Calculated properties

Pb2TeS (space group P4/mmm) / SevenNet-l3i5 (machine-learned potential) / volume: 31.5 Å^3/atom
monoclinic Zr2Cu (space group C2/m, no. 12), -2.4% biaxial strain in the (010) plane / EAM (force field) / volume: 19.2 Å^3/atom; vs observed: unstrained Zr2Cu (I4/mmm): volume 19.33 Å³/atom (diffraction)
cubic tantalum metal (Ta) (space group Im-3m, no. 229), at 6 GPa / PET-MAD-S 1.6 (machine-learned potential) / volume: 17.4 Å^3/atom; vs observed: Ta (Im-3m) at ambient pressure: volume 18.06 Å³/atom (diffraction)
PdPt3GeSi (space group Pmma) / r²SCAN / volume: 15.1 Å^3/atom
Pb3Co2Si4O14 (space group C2) / PBE+U / volume: 12.9 Å^3/atom
orthorhombic SnTaScAs (space group Pmmn, no. 59) / r²SCAN / volume: 21.1 Å^3/atom
Ge3Si (space group P-3m1), +2% biaxial strain in the (11-20) plane / PET-OMAD-S (machine-learned potential) / volume: 22.6 Å^3/atom
hexagonal MoWS4 (space group P-6m2, no. 187), at 0.5 GPa / r2SCAN+D3(BJ)-ATM / volume: 18.0 Å^3/atom